DFT results

[RS-DDH] C7H4Br2O (P21/m, monoclinic): calculated smallest direct gap = 3.953 eV
[TM] Nb1 Rh2 (I4/mmm, tetragonal): density of states within about 0.2 eV of the Fermi level = 1.045 states/eV per atom, mean Fermi velocity = 4.520 10⁵ m/s
[r²SCAN] Si3 W2 (C2/m, monoclinic): volume = 15.4 Å³ per atom
[r2SCAN0] In2 Mg1 O4 (Cmce, orthorhombic): calculated band gap = 3.33 eV
[DFT-LDA] Mg2 N3 Ta1 (C2/c, monoclinic): mean electron mass = 0.57 electron masses
[rev-vdW-DF2] In1 P1 S1 (C2/m, monoclinic): shear modulus (Hill average) = 12.00 GPa, Young's modulus (Hill average) = 30.22 GPa, Poisson's ratio (Hill average) = 0.259, longitudinal speed of sound in a polycrystal = 3.055 km/s, transverse speed of sound in a polycrystal = 1.742 km/s
[DFT-LDA] S4 Se2 Sn2 Zr1 (C2/m, monoclinic): calculated band gap = 0.21 eV
[SevenNet-0 (machine-learned potential)] In1 N2 Sc1 (P3m1, trigonal): volume = 14.3 Å³ per atom
[r²SCAN] Hg1 Pb3 Te4 (P4/mmm, tetragonal), under an applied pressure of 4 GPa: lattice constant a = 4.429 Å, lattice constant c = 12.57 Å, density = 8.972 g/cm³, mean distance to the nearest neighbour = 3.105 Å, shortest distance from Hg to its first shell of neighbours = 3.089 Å, longest distance from Hg to its first shell of neighbours = 3.132 Å
[r²SCAN] B1 Pd2 (Pnnm, orthorhombic): lattice constant a = 4.718 Å, lattice constant b = 5.134 Å, lattice constant c = 3.154 Å, density = 9.721 g/cm³, mean distance to the nearest neighbour = 2.112 Å, shortest distance from Pd to its first shell of neighbours = 2.112 Å [experiment: a = 4.692, b = 5.127, c = 3.11 Å (diffraction, on the paper's own axes), density = 9.93 g/cm³ (orthorhombic, theoretical density)]
[HSE] F5 Fr1 Mn1 Rb1 (Pmmm, orthorhombic) (remark: doubtful): mean electron mass = 7.82 electron masses
[HSE] Bi1 Cs1 S1 Se1 (R3m, rhombohedral), (0001)-plane biaxial strain: +1.6%: mean electron mass = 0.22 electron masses
[MVS] Au1 Cs5 O2 Se1 (P4/mmm, tetragonal) (remark: doubtful): hole mass (harmonic mean over directions) = 1.888 m_e
[rVV10] C9H6FeO8 (P-1, triclinic), under an applied pressure of 0.5 GPa: lowest optical phonon at the zone centre (negative if imaginary) = 37.45 cm⁻¹
[rVV10] C10H10O2S2 (C2/c, monoclinic), (010)-plane biaxial strain: +0.75% (remark: doubtful): hole mass (harmonic mean over directions) = 3.381 m_e
[MACE-MPA-0 (machine-learned potential)] Fe1 Pd1 Ta3 (Cmme, orthorhombic): bulk modulus = 206 GPa
[HSE] As2 Fe3 O8 (P-1, triclinic), (001)-plane biaxial strain: +2%: lattice constant a = 5.309 Å, lattice constant b = 5.515 Å, lattice constant c = 6.707 Å, density = 4.327 g/cm³, mean distance to the nearest neighbour = 1.756 Å, shortest distance from As to its first shell of neighbours = 1.669 Å
[r²SCAN] As1 Ba2 F2 P1 Ru2 (Imma, orthorhombic): longest distance from As to its first shell of neighbours = 2.445 Å
[PET-OMat-S (machine-learned potential)] Ir1 N1 Ti3 (Pm-3m, cubic) (remark: without LO-TO splitting): top optical phonon = 643 cm⁻¹
[DFT-LDA] O5 Pb1 Rh1 Sr2 (Immm, orthorhombic) (remark: doubtful: the average over energy may be far from the value at the Fermi level itself, and can even change the other way): density of states within about 0.2 eV of the Fermi level = 0.391 states/eV per atom
[GGA-PBEsol] Co1 La1 (P63/mmc, hexagonal) (remark: doubtful): net moment = 0.26 μB per atom
[SevenNet-l3i5 (machine-learned potential)] Co1 Ni5 (Cmmm, orthorhombic): energy of formation = 0.00 eV per atom
[r²SCAN] CaPd4In2Sn (R-3m) (remark: without LO-TO splitting): top optical phonon = 218 cm⁻¹
[GGA-PBEsol] Al5 Ga2 Sb7 (R3m, rhombohedral): volume = 29.1 Å³ per atom
[SevenNet-l3i5 (machine-learned potential)] Ga1 K1 Pb1 S4 (I-4, tetragonal), using the KGaSnS4 cell parameters: shear modulus (Hill average) = 6.97 GPa, Young's modulus (Hill average) = 18.71 GPa, elastic constant C11 = 36.86 GPa, elastic constant C12 = 16.18 GPa, elastic constant C13 = 15.53 GPa, elastic constant C33 = 20.06 GPa
[DFT-LDA] Mn1 Pd3 Ti4 (P4/mmm, tetragonal): calculated band gap = 0.00 eV
[mBEEF] Cd2 La5 Sn1 (I4/mcm, tetragonal): density of states within about 0.4 eV of the Fermi level = 1.186 states/eV per atom
[GW (G0W0@r2SCAN)] Mn3 O6 W1 (R-3, rhombohedral) (remark: not the ground state): median energy of the optical transitions = 7.000 eV
[M06-SX] O3 W1 (P-421m, tetragonal), -2.4% axial strain in the [001] direction (remark: doubtful: the cell's symmetry or starting geometry may have kept it from a lower structure): calculated smallest direct gap = 3.361 eV [experiment: unstrained O3 W1 (P21/c): smallest direct gap = 3.5 eV (direct optical gap, photoelectrochemical)]
[GGA-PBEsol] Cd4 O1 Te3 (P3m1, trigonal): lowest optical phonon at the zone centre (negative if imaginary) = -80.82 cm⁻¹
[HSE] spinel ZnGa2O4 (Fd-3m): mean electron mass = 0.27 electron masses
[r²SCAN] Ba1 Se1 Sr1 Te1 (R3m, rhombohedral): mean electron mass = 0.39 electron masses